At the PBE level, Ca5B2N13 in R-3m shows an atomic volume of 15.7 A^3/atom.

At the r2SCAN level, TcMnB in P6222 shows an atomic volume of 10.7 A^3/atom.

According to r2SCAN+rVV10, VZr2I6 in R-3m has a density ρ of 5.89 g/cc, an energy above the convex hull of competing phases of 37 meV/atom and a cohesive energy per atom of 3.80 eV/atom.

According to r2SCAN+rVV10, LuCsSe2 in P-6m2 has a calculated Eg of 1.88 eV.

According to r2SCAN+rVV10, SnLuCsS4 in R-3 has a shear modulus of 9 GPa and a tensile modulus of 24 GPa.

At the HSEsol level, SnMg4BaSb2 in P4/mmm shows a total magnetic moment per atom of 0.00 Bohr magnetons per atom.

According to r2SCAN, Li3TaO4 (lithium orthotantalate) in P2/c has a density ρ of 5.92 g/cc, an energy above the convex hull of competing phases of -23 meV/atom and a cohesive energy per atom of 5.71 eV/atom.

According to HSE06, AcTlS4 in P4/nbm has a calculated direct band gap of 2.56 eV.

According to r2SCAN, IrY3 in Pnma has a density ρ of 7.01 g/cc, an energy above the convex hull of competing phases of 2 meV/atom, a cohesive energy per atom of 5.47 eV/atom and a D(EF) of 0.97 per eV per atom.

Experiment gives FeAsO4 (P21/c) a volume of 12.36 Å³/atom (diffraction). At the PBE level, FeAsO4 (ferric arsenate) in I-4 shows an atomic volume of 18.9 A^3/atom.

According to HSE06, Sr3ZnS4 in R3m has a calculated Eg of 2.20 eV.

According to r2SCAN+rVV10, Ba2SbCl in R-3m has an atomic volume of 38.9 A^3/atom.

When Na2CO3 (C2/m) is measured, the formation enthalpy is -1131 kJ/mol (298 K). At the PBE0 level, Na2CO3 in C2/m shows a ΔHf of -1.79 eV/atom.

Experiment gives Li2Sb (P-62c) a volume of 19.83 Å³/atom (diffraction). According to PBE, Li2Sb in P-62m has an atomic volume of 19.7 A^3/atom.

According to r2SCAN+rVV10, cubic perovskite HfEuO3 has a ΔHf of -3.62 eV/atom.

According to HSE06, AuYBa2O4 in P4/mmm has a calculated direct band gap of 3.01 eV.

According to r2SCAN+U, Cs3Mn4F16 in P-1 (remark: the magnetic order is undecided) has a site magnetic moment (max.) of 3.23 Bohr magnetons and a magnetisation μ0M of 0.44 T.

According to HSE06, SnHfSr2N4 in P2/m has a calculated Eg of 1.99 eV.

According to LAK, Zn4RbP3 in R-3m has a calculated Eg of 1.01 eV.

At the PBE level, GaPd3 in Pm-3m shows a calculated Eg of 0.00 eV.

At the r2SCAN level, Ti2NiP2 in Pmn21 shows a density ρ of 5.11 g/cc, a cohesive energy per atom of 5.33 eV/atom and a D(EF) of 0.393 per eV per atom.

At the r2SCAN+rVV10 level, Na2HfO6H6 in R-3 shows a density ρ of 3.84 g/cc, an energy above the convex hull of competing phases of 11 meV/atom and a cohesive energy per atom of 4.47 eV/atom.

According to r2SCAN+rVV10, BiAg3I6 in C2 has an atomic volume of 35.6 A^3/atom.

At the r2SCAN level, CaPt in Cmcm (no spin) shows an incompressibility of 66 GPa.